| Crystal | Symmetry | Case | Functional | Remark | Result | measured |
|---|---|---|---|---|---|---|
| rhombohedral Co1 Cu1 S2 | R-3m | - | MACE-MPA-0 (machine-learned potential) | - | average volume per atom 16.0 Å³/atom | - |
| tetragonal Ag1 Cd2 Ga1 Se4 | I-42m | (100)-oriented surface, 6.0 Å thick film | HSE06 | - | computed energy gap 2.07 eV | bulk Ag1 Cd2 Ga1 Se4 (Pmn21): band gap 1.7 eV (293 K, optical absorption edge) |
| tetragonal Cu1 Ge2 Hf1 | P4/nmm | yttrium-for-hafnium substitution (Y_Hf), substitution level 1/8 | HSE06 | - | substitution energy 0.04 eV | - |
| monoclinic Ge3 Pd2 Sc2 | P2₁/m | neutral hydrogen interstitial defect (Hᵢ), vs. pure elements, 28 atoms/cell | BEEF-vdW | doubtful: it includes the strain energy of another functional's geometry | formation energy E_f 0.51 eV | - |
| ZrMo2ReS8 | Pmm2 | - | HSE06+D3(BJ) | - | DOS near E_F (about ±0.4 eV) 0.215 states/eV per atom | - |
| trigonal F6 K1 Li1 Rh1 | P312 | neutral fluorine self-interstitial (Fᵢ), supercell of 27 atoms | r²SCAN | - | maximum change in position of a host atom 1.347 Å | - |
| ZnO2 | Pa-3 | As substituting for Zn, 1 in 16 | PBEsol+D3(BJ) | - | computed maximum bandgap in the neighbourhood of the Fermi energy 1.520 eV; computed HOMO-LUMO energy gap ΔE_HL 0.000 eV | ZnO2 (Pa-3): band gap 4.6 eV (nanostructure, optical absorption) |
| tetragonal B1 Ni2 | I4/mcm | - | r²SCAN | - | DOS near E_F (about ±0.4 eV) 0.620 states/eV per atom | - |
| RuCoNi | Pmm2 | (010) surface, 5.3 Å film | GGA-PBEsol | - | DOS near E_F (about ±0.2 eV) 1.614 states/eV per atom; spin polarisation of the electronic states near the Fermi level -31.48 %; max. atomic spin moment m_s 1.535 μB | - |
| orthorhombic Ca3 Cu1 Mg1 Se5 | Imm2 | - | PBEsol+DMFT | - | long-time d-shell moment in the paramagnet (maximum over sites) 0.043 μB; maximum equal-time d-shell moment 0.406 μB; quasiparticle mass renormalisation 1.012 | - |
| monoclinic Ag1 Au1 O4 Pd2 | P2/m | neutral palladium vacancy (V_Pd) (4-fold site), vs. pure elements, 24 atoms/cell | BLYP | doubtful: it includes the strain energy of another functional's geometry | formation energy E_f 2.01 eV | - |
| rhombohedral Co1 Fe2 Ni4 | R3m | - | PET-OMat-S (machine-learned potential) | - | E_form 0.00 eV/atom | - |
| monoclinic Ag4 Eu1 In8 | C2/m | - | HSEsol | - | DOS near E_F (about ±0.4 eV) 0.282 states/eV per atom; spin polarisation of the electronic states near the Fermi level 0.47 %; max. atomic spin moment m_s 7.017 μB | - |
| orthorhombic Cu2 Mg1 O3 | Pmmn | chromium-for-copper substitution (Cr_Cu), substitution level 1/16 | GGA-PBEsol | - | spin polarisation of the electronic states near the Fermi level 7.24 %; max. atomic spin moment m_s 1.848 μB | - |
| rhombohedral Rh4 Sc3 Zn1 | R-3m | (10-10)-oriented surface, 6.4 Å thick film | HISS | - | work function 3.72 eV | - |
| rhombohedral C1 Mg1 N2 | R-3m | palladium-for-magnesium substitution (Pd_Mg), substitution level 1/16 | MS0 | - | net spin magnetisation per cell 1.998 μB; max. atomic spin moment m_s 1.209 μB | - |